CsKSBr3I3 (R3m) by DFT (PBEsol) => a 7.634 angstrom, unit cell dimension c 18.84 angstrom
tetragonal ordered W$_{0.5}$Mo$_{0.5}$VO$_{5}$ (P-4, no. 81) by SevenNet-l3i5+D3(BJ) (machine-learned potential) (remark: doubtful: it relaxed to a cell whose proportions differ from the given one's by over 8%) => C$_{44}$ 32.15 GPa
monoclinic Pt$_{3}$Ge (C2/m, no. 12) by DFT (PBEsol) => closest atom–atom distance 2.452 angstrom
NaSn2As2 (R-3m), (11-20) surface, 4.1 Å film by DFT (PBE) => work function φ 4.2 eV
orthorhombic LiC (Immm, no. 71), (100) surface plane, t$_{film}$ = 9.1 Å by LAK => VBM depth below vacuum 6.3 eV
monoclinic tantalum tetratelluride (C2/c, no. 15) by DFT (PBE) => a 9.381 angstrom, cell parameter along the b axis 9.398 angstrom, unit cell dimension c 6.927 angstrom
monoclinic LaTa$_{3}$O$_{9}$ (C2/m, no. 12), chlorine-on-oxygen substitution (ClO) (site 2 of 7), 1 of 18 replaced by DFT (PBEsol) => substitution energy 3.2 eV
hexagonal palladium silicide (P-62m, no. 189), (10-10) surface plane, t$_{film}$ = 22.2 Å by DFT (PBEsol) => N(E) within ~0.2 eV of E$_{F}$ 0.207 states/eV per atom
MnFePtNi9 (Amm2) by SevenNet-0 (machine-learned potential) => volume 11 A^3/atom
Si6ON7 (P1), far pair by DFT (PBE) => binding energy E$_{b}$ of the defect pair (negative for attraction) -2.019 eV
CoCuAl2 (Pmc21), (010) surface, 10.2 Å film by vdW-DF-C09 (remark: doubtful: it includes the strain energy of another functional's geometry) => surface energy σ 2.2 J/m2
tetragonal ordered SrZr$_{0.5}$Ti$_{0.5}$O$_{3}$ (I4/m, no. 87), (100) surface plane, t$_{film}$ = 8.4 Å by PBE+U (remark: doubtful: it includes the strain energy of another functional's geometry) => surface energy σ 1.1 J/m2
trigonal ordered Cd$_{0.5}$Hg$_{0.5}$S$_{0.5}$Se$_{0.5}$ (P3m1, no. 156) by HSE06 hybrid DFT => computed band gap 0.9 eV
TaCo2Cu (P3m1), (11-20) surface, 5.3 Å film by DFT (PBEsol) => avg. NN distance r$_{NN}$ 2.395 angstrom, extent of the slab's atomic coordinates along the surface normal 4.122 angstrom, closest atom–atom distance 2.298 angstrom
orthorhombic barium metatantalate (Pbam, no. 55), (100) surface plane, t$_{film}$ = 12.2 Å by HSE06@PBE => computed band gap 4.6 eV [expt.: bulk BaTa2O6 (orthorhombic): band gap 4.1 eV]
monoclinic ordered Ge$_{0.75}$Si$_{0.25}$O$_{2}$ (P2/m, no. 10), neutral vacancy on the germanium sublattice (VGe) (site 2 of 2), simulation box of 48 atoms by DFT (PBEsol) (remark: doubtful: the moment doesn't fit the electron count, so bands are partly filled on this k-mesh) => computed largest eigenvalue gap in the neighborhood of the Fermi level 1.888 eV, computed ε(lowest unoccupied) − ε(highest occupied) 0.000 eV
tetragonal ZnAlGaSe$_{4}$ (I-4, no. 82) by DFT (PBEsol) => volume 24 A^3/atom
tetragonal ordered Mg$_{0.5}$Zn$_{0.5}$O (P4/mmm, no. 123), (110) surface plane, t$_{film}$ = 8.5 Å by HSE03 => computed band gap 2.6 eV [expt.: Mg0.5Zn0.5O (alloy, P63mc): band gap 4.5 eV (film)]
monoclinic ordered Ga$_{0.875}$Al$_{0.125}$P$_{0.375}$As$_{0.625}$ (Pm, no. 6) by DFT (PBEsol) => volume 22 A^3/atom
LaNiBN (P4/nmm), (001) surface, 14.9 Å film by DFT (PBE) => N(E) within ~0.2 eV of E$_{F}$ 0.549 states/eV per atom
VTaNbC3 (Imm2) by PET-OMat-S (machine-learned potential) => E$_{f}$ -0.5 eV/atom
α-cristobalite germania, (001) surface plane, t$_{film}$ = 12.6 Å by r2SCAN meta-GGA => CBM depth below vacuum 5.7 eV
Y4Pt4Sn3Ge (P-43m) by MACE-MPA-0 (machine-learned potential) => volume 24 A^3/atom
rhombohedral RhPt (R-3m, no. 166), (10-10) surface plane, t$_{film}$ = 3.9 Å by PET-OMat-S (machine-learned potential) => surface energy σ 2.0 J/m2